Simulation summary

- ZrTi2SnSe8 (space group P2): rev-vdW-DF2 volume 23.8 Å³ per atom
- HfZr5GaSb2 (space group Amm2): BEEF-vdW volume 22.0 Å³ per atom
- Ga2AlAs3 (space group C2, No. 5): r²SCAN volume 22.8 Å³ per atom
- NaCN (space group Pnma): r²SCAN volume 25.9 Å³ per atom
- AgAuAs2O4 (space group Pm, No. 6): rev-vdW-DF2 volume 15.5 Å³ per atom
- CuAgHgSiS4 (space group I-4): DFT-LDA volume 19.6 Å³ per atom
- NbWSe4 (space group Pm, No. 6): rVV10 volume 22.0 Å³ per atom
- TiW (space group Cmme, No. 67): EAM (force field) volume 16.7 Å³ per atom
- Bi3AsTe3 (space group P21/m, No. 11): PET-OMAD-S (machine-learned potential) volume 32.3 Å³ per atom
- Sc4CuAuAg6 (space group I4mm): SevenNet-0 (machine-learned potential) volume 18.6 Å³ per atom
- Au3SnBiSb (space group Cmcm, No. 63): HSE volume 24.1 Å³ per atom
- Ag2Mn2TiSe6 (space group P-31m, No. 162): GGA-PBEsol volume 20.1 Å³ per atom
- MoRu3Ge4 (space group R3): GGA-PBEsol volume 14.3 Å³ per atom
- Ta2Nb2Ru5Co (space group Cm, No. 8): PET-OMat-S (machine-learned potential) volume 15.3 Å³ per atom
- V2O3 (space group C2/m, No. 12): r²SCAN volume 9.5 Å³ per atom [experimental value: V2O3 (R-3c): volume 9.86 Å³/atom (diffraction)]
- Zr12ON3 (space group P312, No. 149): vdW-DF3-opt1 volume 17.8 Å³ per atom
- Ta3WSe8 (space group Cm, No. 8): rVV10 volume 22.5 Å³ per atom
- SrZrAs2O8 (space group C2/m, No. 12): r2SCAN+rVV10 volume 14.6 Å³ per atom
- ordered Sr3Si0.75Ge0.25O (space group Pm, No. 6): MACE-MPA-0 (machine-learned potential) volume 25.7 Å³ per atom
- BaIrNiSi2 (space group I-4m2, No. 119): GGA-PBEsol volume 19.3 Å³ per atom
- PbCdHg2Se4 (space group I-42m, No. 121): HSE volume 31.8 Å³ per atom
- ordered Zn0.5Hg0.5Se0.125S0.125Te0.75 (space group Cm, No. 8): Stillinger-Weber (force field) volume 29.1 Å³ per atom
- Ba3SiS2O3 (space group R3m): SevenNet-0+D3(BJ) (machine-learned potential) volume 23.2 Å³ per atom
- BaPbFeNbO6 (space group F-43m, No. 216): GGA-PBEsol volume 12.9 Å³ per atom